Simulation summary

compound  symmetry  system  method  remark  result  measured
cubic LiYPtSn  No. 216  -  DFT-LDA  doubtful  me* 1.22 mₑ  -
cubic ZrO  -  -  MACE-MPA-0 (machine-learned potential)  -  volume per atom 12.6 A^3/atom  volume = 12.33 Å³/atom (diffraction)
Ge4S6SeTe  R3m  -  GGA-PBEsol  -  density of states within about 0.4 eV of the Fermi energy 0.300 states/eV per atom  -
Ca2ZnNSb  P4/mmm  -  HSE12  without LO-TO splitting  highest optical phonon frequency at Γ 490 cm^-1  -
tetragonal Nb4N3  -  -  PET-OMat-S (machine-learned potential)  -  formation enthalpy -0.94 eV atom⁻¹  -
hexagonal RbTaSe2  No. 187  -  DFT-LDA  -  formation enthalpy -0.97 eV atom⁻¹  -
orthorhombic ReRh2  No. 63  at 2.5 GPa  r2SCAN meta-GGA  -  calculated bandgap 0.00 eV  -
rhombohedral BaSrAsI  No. 160  -  HISS  -  B0 27 GPa  -